First-principles data

Q: What does r2SCAN+rVV10 give for Br1 O2 Ra1 Tl1 [Cmcm]?
A: The volume per atom is 24.9 Å³/atom.

Q: What does DFT (PBE) give for Al1 Be1 Ge1 N3 [Cc]?
A: The volume per atom is 9.9 Å³/atom.

Q: What does DFT (r2SCAN) give for antifluorite potassium hexachlororhenate?
A: The volume per atom is 26.7 Å³/atom.
Experiment gives it a volume of 26.64 Å³/atom (diffraction).

Q: What does r2SCAN+U give for lithium iron vanadium oxide (Li4Fe3VO8) [Cmm2]?
A: The volume per atom is 8.9 Å³/atom.

Q: What does DFT (r2SCAN) give for CaBeGe [P4/nmm]?
A: The volume per atom is 18.6 Å³/atom.

Task: estimate the rev-vdW-DF2 result for lithium barium actinium nitride (Li2Ba2AcN3) [P3m1].
Answer: volume per atom 21.1 Å³/atom

Task: estimate the DFT (PBE) result for barium tin phosphide (BaSn2P2) [R-3m].
Answer: volume per atom 28.4 Å³/atom

Task: estimate the DFT (r2SCAN) result for Li2MnSnS4 [Pc].
Answer: volume per atom 22.1 Å³/atom

Task: estimate the r2SCAN+rVV10 result for Ba4Al4Sn19 intermetallic [I-43m].
Answer: volume per atom 31.7 Å³/atom

Q: What does PBE0 give for F5 Rb1 Si1 [Pna2_1]?
A: The volume per atom is 15.0 Å³/atom.

Task: estimate the DFT (r2SCAN) result for lithium barium europium antimonide (Li2BaEuSb2) [P-3m1].
Answer: volume per atom 29.1 Å³/atom

Task: estimate the DFT (PBE) result for Sr2NI [R-3m].
Answer: volume per atom 27.4 Å³/atom
Experimentally, it has a volume of 26.83 Å³/atom (diffraction).

Task: estimate the DFT (r2SCAN) result for Sb1 Se3 Sn1 Tl1 [P6_3].
Answer: volume per atom 32.0 Å³/atom

Q: What does r2SCAN+U give for lithium iron fluoride (LiFeF4) [P-42_1m]?
A: The volume per atom is 10.8 Å³/atom.

Q: What does r2SCAN+rVV10 give for cesium tin sulfide (Cs2Sn2S5) [C2/c]?
A: The volume per atom is 29.5 Å³/atom.

Q: What does r2SCAN+rVV10 give for Ba2ZnBi2 intermetallic [Ibam]?
A: The volume per atom is 37.2 Å³/atom.
Measurements on Ba2ZnBi2 (Ibam) find a volume of 36.96 Å³/atom (200 K, diffraction).